Computed values

According to BEEF-vdW, on RPBE's structures, the Nb3S4 (10-10) surface (space group P63/m) has a ΔE_ads of H* (DFT, BEEF-vdW) of -0.86 eV, a ΔE_ads of N* (DFT, BEEF-vdW) of -1.70 eV and a hydrogen adsorption energy minus nitrogen adsorption energy with the BEEF-vdW functional of 0.84 eV.
According to r2SCAN meta-GGA, Ta2PtS6 (space group P-3m1) has an E_f of -0.9 eV/atom.
At the r2SCAN meta-GGA level, the LaCo3Pt2 (20-21) surface (space group P6/mmm) shows an E_vac − E_F of 3.7 eV.
At the r2SCAN meta-GGA level, InGa6Al5O18 (space group P3) shows a B_0 of 235 GPa.
According to r2SCAN meta-GGA, the Ba10CuB5N12 (001) surface (space group P42/m) (remark: perhaps lowered by a distortion) has a specific surface energy of 1.1 J/m^2.
According to r2SCAN meta-GGA, FeNi2Pt3 (space group Cmmm) has a density of 15.69 g/cc, a formation energy ΔE_cp relative to the most competing phases of -7 meV per atom, a cohesive energy (E_coh) of 5.40 eV/atom and an electronic DOS g(E_F) of 0.59 per eV per atom.
According to HSE06 hybrid DFT, K8HfMo6O24 (space group P21/c) has a calculated minimum direct band gap of 5.59 eV.
According to r2SCAN meta-GGA, NiZn2 (space group P-62m) has an E_f of -0.2 eV/atom.
According to r²SCAN+rVV10, BaLa2O4 (space group Fd-3m) (face: (1 0 0)) has a surface energy of the most stable (100) termination of 0.86 J/m^2.
According to the study of doping limits (r²SCAN, against HSE06's band edges), Ba2SnSiAs4 (space group C2/c) has an n-type Fermi-level pinning position below the conduction band edge of 0.36 eV.
According to the study of a defect (r²SCAN, along one configuration coordinate), Ga_Ge in AgInGeS4 (space group I-4) has a room-temperature linewidth of the acceptor emission band of 0.17 eV.
At the r2SCAN meta-GGA level, Rb6BaCa4Zr3O14 (space group C2/m) shows a density of 4.79 g/cc, a formation energy ΔE_cp relative to the most competing phases of 44 meV per atom and a cohesive energy (E_coh) of 5.35 eV/atom.
According to r2SCAN meta-GGA, the TaB (102) surface (space group Pnma) has a specific surface energy of 3.5 J/m^2.
At the r²SCAN+rVV10, with faces that a learned potential relaxed and DFT didn't level, Tl2Ti4O9 (space group C2/m) shows an E_f (5 nm NP, from slabs relaxed by MLIP, not DFT) of -2.808 eV/atom.
At the HSE06 hybrid DFT level, Sr5Te2S3 (space group P-3m1) shows a calculated minimum direct band gap of 2.82 eV and a calculated E_g^SOC of 1.87 eV.
At the r2SCAN meta-GGA level, the Eu4WO7 (100) surface (space group P21) (remark: perhaps lowered by a distortion) shows a specific surface energy of 0.9 J/m^2.
At the HSE06 hybrid DFT level, Zn6GaHfTiO4N5 (space group Cc) shows a total magnetic moment per atom of 0.0 Bohr magnetons per atom.
At the r2SCAN meta-GGA level, Th4RhSn4 (space group P-43m) shows a volume of 31 Å³ per atom.
At the r2SCAN meta-GGA level, TaW4 (space group R-3m) shows a B_0 of 297 GPa.
According to r²SCAN+rVV10, Si2C2H (space group P3m1) has a volume of 10 Å³ per atom.
According to r2SCAN meta-GGA, the (10-14) surface of La2Co5Ga2 (space group R-3m) has a specific surface energy of 1.3 J/m^2.
According to a search for surface states (r²SCAN), InGaTe3 (space group Cc) has a calculated combined extension of occupied and unoccupied surface states into the gap of 0.23 eV, a calculated in-gap extent of occupied surface states above the bulk VBM of 0.00 eV and a calculated intrusion of empty surface bands into the bulk gap of 0.23 eV.
At the GGA-PBEsol level, WRh (space group Pmma) shows a G of 162 GPa and a Young's modulus of elasticity of 416 GPa.
At the r2SCAN meta-GGA level, Fe5Zn3Sb (space group I4/m) shows an E_f of 0.1 eV/atom.
According to r²SCAN+rVV10, MgZn8P2Se6 (space group Imm2) has a G of 32 GPa and a Young's modulus of elasticity of 82 GPa.
Experiment gives Nb2O5 (P2/m) a shear modulus of 58.5 GPa (polycrystal, 295 K, sonic resonance) and a Young's modulus of 154.5 GPa (polycrystal, 295 K, sonic resonance). According to r²SCAN+rVV10, Nb2O5 (space group Pmmn) has a G of 56 GPa and a Young's modulus of elasticity of 150 GPa.
At the r2SCAN meta-GGA level, copper dissolved at low concentration in MnFe4Co6Si (space group C2/m) shows an enthalpy of solution of Cu of 0.55 eV, a heat of solution of copper at its solubility limit of 0.55 eV, a relaxation volume of the Cu solute of -1.4 Å^3 and an excess of the dissolution enthalpy at saturation over its element-referenced value of 0.00 eV.
According to r²SCAN+rVV10, MgO2 (space group Pa-3) has a B_0 of 146 GPa.
According to HSE06 hybrid DFT, CaSiF6 (space group R-3) has a calculated minimum direct band gap of 10.19 eV.
At the HSE06 hybrid DFT level, KCa2YTe4 (space group Cmmm) shows a calculated minimum direct band gap of 2.11 eV and a calculated E_g^SOC of 1.82 eV.
According to BEEF-vdW, H_i in PtSnTe (space group Pbca) (remark: in a cell of 24 atoms) has an E_bind (single H interstitial) of -0.84 eV and an effective volume of one added hydrogen atom of 9.4 Å^3.
At the GGA-PBEsol level, IrTa3W2CN3 (space group Pmm2) shows an E_f of -0.8 eV/atom.